First-principles data

When the $\mathrm{Mn_{Cu}}$ defect (next to 6 Cu and 6 Rh) in trigonal Rh$_{3}$AgCu$_{4}$ (P3m1) (25% Mn substitution) is calculated with GGA-PBEsol, the lattice constant a is 2.645 Å, the lattice constant c is 16.94 Å, the mean distance from the doped site to its 12 nearest neighbours is 2.568 Å and the change in volume per atom is -1.420 %.
We ran MS2 on a sheet of GeBiSbTe4 (R3m) (2 layers) (remark: doubtful) and found that its electron affinity is 4.20 eV.
We ran LDA on Sn substituting for Ga in Sc2InGaO6 (R3) (1 in 4) and found that its calculated widest gap near the Fermi level is 2.829 eV and its calculated gap between filled and empty levels is 0.000 eV.
We ran GGA-PBEsol on the orthorhombic Co$_{2}$PtAl (110) surface (Pmmm) (thickness t = 6.4 Å) and found that its work function is 4.98 eV.
We ran PBE0@PBE on the zinc blende Si$_{0.5}$Ge$_{0.5}$ (110) surface (21.8 Å slab, dangling bonds saturated with H) and found that its calculated smallest direct gap is 2.129 eV.
When a sheet of TlGaGe2Te2 (R3m) (1 layer) is calculated with PBE+D3(BJ), the cleavage energy is 0.35 J/m².
We ran GGA-PBE on the (100) surface of Fe2CoNi (Imm2) (7.4 Å film) and found that its net magnetic moment is 1.96 μB per atom.
We ran GGA-PBE on the monoclinic Al$_{6}$As$_{5}$P (010) surface (Cm) (thickness t = 6.0 Å) and found that its mean distance to the nearest neighbour is 2.433 Å, its distance between the film's outermost nuclei is 4.476 Å and its shortest distance between two atoms is 2.399 Å.
When the rhombohedral ordered In$_{0.75}$Ga$_{0.25}$P (11$\bar{2}$0) surface (R3m) (thickness t = 10.2 Å) is calculated with GGA-PBEsol, the calculated smallest direct gap is 1.240 eV. Measurements on In0.75Ga0.25P (P63mc) find a band gap of 1.6 eV (nanostructure, 10 K, photoluminescence assigned to band-to-band emission).
We ran LDA on the tetragonal BeZnO$_{2}$ (110) surface (I$\bar{4}$2d) (thickness t = 9.0 Å) and found that its ionization potential is 6.73 eV.
We ran vdW-DF2 on the MnP-type cobalt monophosphide (100) surface (thickness t = 12.5 Å) and found that its density of states within about 0.2 eV of the Fermi level is 0.696 states/eV per atom.
We ran MACE-MPA-0 (machine-learned potential) on the antifluorite dilithium selenide (110) surface (thickness t = 4.3 Å) and found that its surface energy is 0.41 J/m².